## Zn3BN3 (P4/mmm, no. 123)
PBEsol results
calculated electronic band gap: 0.00 eV

## RbBrF6 (R-3m, no. 166)
WC results
calculated electronic band gap: 4.15 eV

## TiSi (Cmmm, no. 65), (100)-oriented surface, 16.2-Å-thick slab
HSE06 results
calculated electronic band gap: 0.00 eV
measured: bulk TiSi (Pnma): band gap = 0 eV (metallic, no gap)

## Al2SrBa (Cmcm, no. 63), (110)-oriented surface, 4.4-Å-thick slab
MS1 results
calculated electronic band gap: 0.00 eV

## NiCs2Po2 (Immm, no. 71), (100)-oriented surface, 7.9-Å-thick slab
HSE06 results
calculated electronic band gap: 0.61 eV

## ZnPdF6 (R-3, no. 148), (11-20)-oriented surface, 7.5-Å-thick slab
WC results
calculated electronic band gap: 0.22 eV

## Ni3Ti5 (P4/mmm, no. 123)
SOGGA results
calculated electronic band gap: 0.00 eV

## SrCuMnTe3 (P21/m), (001) surface, 9.0 Å film
r2SCAN results
calculated electronic band gap: 0.00 eV

## V2ScB6 (P6/mmm, no. 191), (10-10)-oriented surface, 4.5-Å-thick slab
HSEsol results
calculated electronic band gap: 0.00 eV

## Ge3N4 (I-43d, no. 220)
M06 results
calculated electronic band gap: 4.22 eV

## Al3NiCo2 (Cmmm, no. 65)
HSE06 results
calculated electronic band gap: 0.00 eV

## MnB (Cmcm, no. 63), (001)-oriented surface, 8.8-Å-thick slab
HSE06 results
calculated electronic band gap: 0.00 eV
measured: bulk MnB (Pnma): band gap = 0 eV (a metal, no gap)

## InCu3Ag (P-1, no. 2)
HSEsol results
calculated electronic band gap: 0.00 eV

## Co2TaB4 (Immm, no. 71), (001)-oriented surface, 12.4-Å-thick slab
HISS results
calculated electronic band gap: 0.00 eV

## Y2CI2 (P-3m1), sheet, 3 layers
HSE12s+SOC results
calculated electronic band gap: 0.86 eV

## Bi2NiCs2 (Cmcm, no. 63)
HSE06 results
calculated electronic band gap: 0.95 eV

## Zn2SrP2 (P-3m1, no. 164), (11-20)-oriented surface, 8.1-Å-thick slab
HLE16 results
calculated electronic band gap: 2.20 eV
measured: bulk Zn2SrP2 (P-3m1): band gap = 1.7 eV (powder, diffuse reflectance)

## ZnCd4S5, (010)-oriented slab, t_film ≈ 10 Å, surface ∥ parent {110}_cubic, outermost S → Te
r2SCAN results
calculated electronic band gap: 1.18 eV

## CdMg5S6, (010)-oriented slab, t_film ≈ 11 Å, surface ∥ parent {110}_cubic, outermost S → Se
HSE06 results
calculated electronic band gap: 1.83 eV

## SnTiHf2S8 (C2/m, no. 12), 2D slab, layer count 2
optB88-vdW results
calculated electronic band gap: 0.55 eV

## Cd2OSe (Cmc2_1, no. 36), (110)-oriented surface, 10.8-Å-thick slab
HSE06 results
remark: doubtful: the cells may differ in a second way, such as a distortion that only some of them made, so their differences needn't come from the stated change
calculated electronic band gap: 1.59 eV

## Sn4CuNi2 (R-3m, no. 166), (10-11)-oriented surface, 10.7-Å-thick slab
LDA results
calculated electronic band gap: 0.00 eV

## Zn3CdS3Se (P1, no. 1)
HSE06 results
calculated electronic band gap: 2.64 eV

## Sc6Au5Ag, (010) film, about 7 Å thick ({110} on the underlying cubic axes), with Li for the outermost Au
mBEEF results
calculated electronic band gap: 0.00 eV

## LuLaO3 (Pnma, no. 62)
WC results
calculated electronic band gap: 4.16 eV
measured: optical gap = 5.6 eV (at an unstated temperature, on a single crystal)

## Al5CuY3 (P-62m, no. 189), (10-10)-oriented surface, 18.1-Å-thick slab
LDA results
calculated electronic band gap: 0.00 eV

## Mo4CoGaSe7S (R3m)
PBEsol results
calculated electronic band gap: 0.00 eV

## W2S3Se (P2/m, no. 10)
DD-r2SCANH results
calculated electronic band gap: 1.44 eV

## Sn2SSe2Te (Imm2), (110) surface, 10.9 Å film
r2SCAN results
calculated electronic band gap: 0.00 eV

## ZnCd4O5 (R3m, no. 160), (11-20)-oriented surface, 7.0-Å-thick slab
HSE06 results
calculated electronic band gap: 1.89 eV
measured: Cd0.8Zn0.2O (alloy, Fm-3m): optical gap = 2.52 eV (film, Optical gap)

## NbTiGe (I4/mmm, no. 139)
HSE06 results
calculated electronic band gap: 0.00 eV

## Sc5MgSe6 (C2/m, no. 12)
GAM results
calculated electronic band gap: 0.00 eV